DFT results

With PBE, we obtain for Mo6Fe7Co4C5 in C2/m a largest spin moment on one atom of 2.220 μB.
With r²SCAN, we obtain for monoclinic K3Mn2O2F7 in No. 15 a largest spin moment on one atom of 2.580 μB.
With PBE+U, we obtain for TiVO4 in P21/c a largest spin moment on one atom of 1.050 μB.
With LDA, we obtain for Pb2TiTaO6 in P4/mmm (-0.5% uniaxial strain along [100]) (remark: doubtful) a largest spin moment on one atom of 0.001 μB.
With r²SCAN, we obtain for Ni2ZnP2O8 in Fddd a largest spin moment on one atom of 1.690 μB.
With PBEsol+U, we obtain for rhombohedral chromium sesquioxide (Cr2O3) in No. 167 (+1% biaxial strain parallel to (0001)) a largest spin moment on one atom of 2.936 μB. Experimentally, unstrained Cr2O3 (R-3c) has an ordered moment of 2.8 μB (for Cr, 4.2 K).
Calculations on orthorhombic KNiGaF6 in No. 74 with PBE+U yield a largest spin moment on one atom of 1.840 μB.
Calculations on a sheet of NiSnO2Cl2 (+1.5% uniaxial strain along the shortest lattice vector, other dimensions fixed) with revPBE yield a largest spin moment on one atom of 1.566 μB, an energy relative to the unstrained cell of 1.565 meV/atom and a uniaxial stress, positive in tension of 1.617 N/m.
Calculations on rhombohedral Tl2MnI6O18 in No. 148 with PBE+U yield a largest spin moment on one atom of 3.150 μB.
Calculations on monoclinic Ca2Fe2Ge in No. 5 with PBE yield a largest spin moment on one atom of 2.040 μB.
Calculations on bixbyite-type divanadium trioxide with PBE yield a largest spin moment on one atom of 1.962 μB. As measured, V2O3 (Ia-3) has an ordered moment of 0.4 μB (cubic bixbyite, for V, 4 K, neutron powder diffraction).
Calculations on tetragonal Mg2VF8 in No. 121 with PBE+U yield a largest spin moment on one atom of 1.000 μB.
Calculations on orthorhombic FeVCrO4 in No. 74 with r²SCAN yield a largest spin moment on one atom of 3.700 μB.
With r²SCAN, we obtain for monoclinic Sr3FeTa2O9 in No. 5 a largest spin moment on one atom of 3.650 μB.
With PBE+U, we obtain for trigonal LiMgFeF6 in No. 163 a largest spin moment on one atom of 4.430 μB.
With revPBE, we obtain for a sheet of chromium(III) oxide chloride (CrOCl) (under an in-plane biaxial strain of +1.6%) a largest spin moment on one atom of 3.079 μB.